Computed values

| formula | space group | case | method | remark | result | measured |
|---|---|---|---|---|---|---|
| V8BiY7O32 | I-4, #82 | - | r2SCANh | - | calculated band gap 3.69 eV | - |
| Zn2P2S6 (zinc phosphorus trisulfide) | R-3, #148 | (0001)-oriented surface | r2SCAN+rVV10 | - | surface energy 0.14 J/m2 | - |
| RbCu2(SO4)2(OH)·H2O | Cm, #8 | - | a learned potential, on slabs that it relaxed and DFT didn't | - | mean surface energy of the equilibrium shape, from slabs that a learned potential relaxed and DFT didn't 0.54 J/m²; share of the equilibrium shape on its main form of face, from slabs that a learned potential relaxed and DFT didn't 26 %; flatness of the equilibrium shape, from slabs that a learned potential relaxed and DFT didn't 1.62; elongation of the equilibrium shape, from slabs that a learned potential relaxed and DFT didn't 1.09; sphericity of the equilibrium shape, from slabs that a learned potential relaxed and DFT didn't 0.90 | - |
| Ag2MgGeS4 | I-4 | - | DFT-r2SCAN | - | volume 22.3 Å³/atom | - |
| MoCd8Hg3Te12 | P1, #1 | - | r2SCAN+rVV10 | the magnetic order is undecided | largest atomic moment 2.67 μB; magnetisation 0.00 T; lead of parallel spins over the best other order -1 meV per magnetic atom | - |
| rocksalt potassium chloride | Fm-3m, #225 | - | DFT-r2SCAN | - | bulk modulus 19 GPa | bulk modulus 18 GPa (298 K) |
| CuZr5Sb3 | P63/mcm, #193 | (10-10)-oriented surface | RPBE | - | adsorption energy of H by RPBE -0.94 eV | - |
| Sr3(BO3)2 (strontium orthoborate) | R-3c, #167 | (01-15)-oriented surface | r2SCAN+rVV10 | - | surface energy 0.96 J/m2 | - |
| CuHf4N2 | P63/mmc, #194 | - | DFT-r2SCAN | - | calculated band gap 0.00 eV | - |
| K2Pb2Ge2O7 | P-3 | - | DFT-HSE06 | - | energy of formation -1.62 eV/atom | - |
| Bi2AuPd8 | C2/m, #12 | - | r2SCAN+rVV10 | - | net moment 0.00 μB/atom | - |
| BiMg2VO6 | Cmcm | (110) surface | DFT-r2SCAN | - | surface energy 0.92 J/m2 | - |
| TiTc | Pm-3m | (221) surface | DFT-r2SCAN | - | work function 4.04 eV | - |
| Ga2Sr3As4 | C2/c, #15 | (10-1)-oriented surface | DFT-r2SCAN | - | ionization energy 3.85 eV | - |
| Sb4Te2S | R-3m, #166 | - | r2SCAN+rVV10 | - | mean surface energy of the equilibrium shape 0.32 J/m²; share of the equilibrium shape on its main form of face 53 %; flatness of the equilibrium shape 2.5; elongation of the equilibrium shape 1; sphericity of the equilibrium shape 0.78; formation energy of a 5 nm particle -0.029 eV per atom | - |
| Be2Ti3 | P4/mbm, #127 | (201)-oriented surface | DFT-r2SCAN | - | work function 4.01 eV | - |
| PdNi2Se2 | I4/mmm, #139 | - | DFT-r2SCAN | the magnetic order is undecided | net moment 0.00 μB/atom | - |
| BaMg2O3 | Cmc21 | (010) surface | DFT-r2SCAN | - | ionization energy 4.30 eV | - |
| Mg3RhSn | Cmcm | (100) surface | DFT-r2SCAN | - | work function 4.02 eV | - |
| ZnAg3Ca2 | Cm, #8 | - | DFT-r2SCAN | - | energy of formation -0.29 eV/atom | - |
| AgAsO3 | R-3, #148 | - | DFT-r2SCAN | - | volume 11.9 Å³/atom | AgAsO3 (Pca21): volume 13.57 Å³/atom (diffraction) |
| MgK2Cl4 | I4/mmm, #139 | - | r2SCAN+rVV10 | no self-trapped carrier was found | electron self-trapping energy 0.00 eV | - |
| 1T-Ta2CS2 | P-3m1 | - | DFT-r2SCAN | - | energy of formation -1.06 eV/atom | - |
| CdSb2O4 | P42/mbc, #135 | - | DFT-HSE06 | - | calculated band gap 3.73 eV | - |